DFT results

## Zn2Sc3GaO8 (R-3m)
PBE results
density: 4.644 g/cm³
mean distance to the nearest neighbour: 2.043 Å
lattice constant a: 6.209 Å
lattice constant c: 14.89 Å
mean distance from Ga to its 6 nearest neighbours: 2.057 Å
mean distance from Sc to its 6 nearest neighbours: 2.113 Å

## demicheleite-(Br) (bismuth sulfobromide)
PBE+D3(BJ) results
density: 6.628 g/cm³
mean distance to the nearest neighbour: 2.768 Å
lattice constant a: 8.160 Å
lattice constant b: 4.054 Å
lattice constant c: 9.723 Å
mean distance from Bi to its 5 nearest neighbours: 2.835 Å
expt.: density = 6.83 g/cm³ (298 K, X-ray), a = 8.155, b = 4.064, c = 9.86 Å (powder X-ray diffraction, on the paper's own axes)

## tetragonal LuFeNiB2C (I-4m2)
LDA results
density: 8.904 g/cm³
mean distance to the nearest neighbour: 1.823 Å
mean distance from Ni to its 4 nearest neighbours: 2.034 Å
mean distance from Fe to its 4 nearest neighbours: 2.034 Å

## cubic Hg4SeS3 (P-43m)
LDA results
density: 7.912 g/cm³
mean distance to the nearest neighbour: 2.544 Å
lattice constant a: 5.898 Å
mean distance from Se to its 4 nearest neighbours: 2.618 Å
mean distance from S to its 4 nearest neighbours: 2.533 Å

## Si4C3Sn (P3m1)
PBEsol results
density: 4.021 g/cm³
mean distance to the nearest neighbour: 1.953 Å
lattice constant a: 3.342 Å
lattice constant c: 11.40 Å
mean distance from C to its 4 nearest neighbours: 2.027 Å

## monoclinic Mg10AlIn3 (Cm)
PBE results
density: 3.180 g/cm³
mean distance to the nearest neighbour: 2.943 Å
lattice constant a: 15.73 Å
lattice constant b: 6.195 Å
lattice constant c: 7.384 Å
β of the conventional cell: 116.9 °

## orthorhombic In3GaAs2Sb2 (Fmm2)
PBE results
density: 5.351 g/cm³
mean distance to the nearest neighbour: 2.641 Å
lattice constant a: 8.889 Å
lattice constant b: 8.939 Å
lattice constant c: 12.62 Å
mean distance from In to its 4 nearest neighbours: 2.774 Å

## h-ScN (P63/mmc)
PBE results
density: 3.604 g/cm³
mean distance to the nearest neighbour: 2.154 Å
mean distance from Sc to its 4 nearest neighbours: 2.179 Å
expt.: ScN (phase not stated): density = 4.21 g/cm³ (theoretical density, cubic)

## monoclinic Zn3CdTeSe2S (Cm)
r2SCAN results
density: 5.255 g/cm³
mean distance to the nearest neighbour: 2.455 Å
lattice constant a: 8.239 Å
lattice constant b: 8.244 Å
lattice constant c: 5.827 Å
β of the conventional cell: 90.51 °

## orthorhombic Cd3ZnSeS3 (Pmm2)
PBE results
density: 4.734 g/cm³
mean distance to the nearest neighbour: 2.478 Å
lattice constant a: 4.153 Å
lattice constant b: 8.273 Å
lattice constant c: 5.898 Å
mean distance from Se to its 4 nearest neighbours: 2.581 Å

## hexagonal-diamond Ge (P63/mmc)
PBE results
density: 5.036 g/cm³
mean distance to the nearest neighbour: 2.492 Å
lattice constant a: 4.063 Å
lattice constant c: 6.701 Å
mean distance from Ge to its 4 nearest neighbours: 2.496 Å
expt.: Ge (P63/mmc): a = 3.986, c = 6.577 Å (nanostructure, synchrotron X-ray diffraction); Ge (diamond, Fd-3m): density = 5.36 g/cm³ (293 K)

## cubic TiW (Pm-3m)
PBEsol results
density: 12.43 g/cm³
mean distance to the nearest neighbour: 2.719 Å
mean distance from W to its 8 nearest neighbours: 2.719 Å
mean distance from Ti to its 8 nearest neighbours: 2.719 Å

## hexagonal NaAu2 (P63/mmc)
PBE results
density: 11.00 g/cm³
mean distance to the nearest neighbour: 2.946 Å
lattice constant a: 5.600 Å
lattice constant c: 9.269 Å
mean distance from Na to its 16 nearest neighbours: 3.333 Å

## Nb4W2Ta3Mo (Amm2)
r2SCAN results
density: 13.25 g/cm³
mean distance to the nearest neighbour: 2.771 Å
lattice constant a: 3.243 Å
lattice constant b: 4.615 Å
lattice constant c: 23.08 Å
mean distance from Mo to its 8 nearest neighbours: 2.781 Å

## hexagonal Li2SO (P63mc)
PBEsol results
density: 2.132 g/cm³
mean distance to the nearest neighbour: 2.018 Å
lattice constant a: 3.618 Å
lattice constant c: 8.513 Å
mean distance from O to its nearest neighbour: 1.752 Å
mean distance from S to its nearest neighbour: 1.752 Å

## rhombohedral Li4In3GaSe8 (R3m)
PBE results
density: 4.234 g/cm³
mean distance to the nearest neighbour: 2.491 Å
lattice constant a: 8.367 Å
lattice constant c: 20.84 Å
mean distance from In to its 4 nearest neighbours: 2.666 Å
mean distance from Ga to its 4 nearest neighbours: 2.512 Å

## monoclinic Fe2CoPt2Mn2Ni (C2/m)
PBE results
density: 11.45 g/cm³
mean distance to the nearest neighbour: 2.617 Å
lattice constant a: 9.114 Å
lattice constant b: 5.367 Å
lattice constant c: 5.234 Å
β of the conventional cell: 124.3 °

## orthorhombic Mg2ZnHgSTe3 (Pmm2)
PBEsol results
density: 5.165 g/cm³
mean distance to the nearest neighbour: 2.583 Å
lattice constant a: 4.344 Å
lattice constant b: 8.882 Å
lattice constant c: 6.078 Å
mean distance from Hg to its 4 nearest neighbours: 2.796 Å

## BaSrGaVO6 (F-43m)
PBEsol results
density: 6.210 g/cm³
mean distance to the nearest neighbour: 2.075 Å
lattice constant a: 7.788 Å
mean distance from Ba to its 12 nearest neighbours: 2.754 Å
mean distance from Sr to its 12 nearest neighbours: 2.754 Å

## rhombohedral GdGa3O6 (R3)
LDA results
density: 7.351 g/cm³
mean distance to the nearest neighbour: 1.956 Å
lattice constant a: 5.172 Å
lattice constant c: 13.53 Å
mean distance from Ga to its 6 nearest neighbours: 1.994 Å
mean distance from Gd to its 6 nearest neighbours: 2.315 Å

## LuVSe4 (I41/amd)
PBEsol results
density: 5.785 g/cm³
mean distance to the nearest neighbour: 2.344 Å
lattice constant a: 9.162 Å
lattice constant c: 7.412 Å
mean distance from Lu to its 8 nearest neighbours: 2.892 Å

## orthorhombic Mg6SiSn2 (Immm)
PBE results
density: 3.084 g/cm³
mean distance to the nearest neighbour: 2.814 Å
lattice constant a: 4.724 Å
lattice constant b: 6.654 Å
lattice constant c: 14.09 Å
mean distance from Sn to its 8 nearest neighbours: 2.928 Å

## TiZnRh2 (P4/mmm)
PBEsol results
density: 9.743 g/cm³
mean distance to the nearest neighbour: 2.611 Å
mean distance from Rh to its 12 nearest neighbours: 2.707 Å
mean distance from Zn to its 12 nearest neighbours: 2.707 Å

## orthorhombic Al3InAs2Sb2 (Fmm2)
PBEsol results
density: 4.516 g/cm³
mean distance to the nearest neighbour: 2.548 Å
lattice constant a: 8.478 Å
lattice constant b: 8.513 Å
lattice constant c: 12.01 Å
mean distance from In to its 4 nearest neighbours: 2.716 Å